trigonal GaGeP (space group P3m1), applied [0001]–[11-20] shear of +4.5% by DFT-r2SCAN => calculated smallest direct gap 1.119 eV
hexagonal boron phosphide (space group P-6m2), uniaxially strained by -1% along [1-100] by HISS => calculated smallest direct gap 1.457 eV; vs measured: BP (F-43m): smallest direct gap = 4.25 eV (film, photo- and electroreflectance)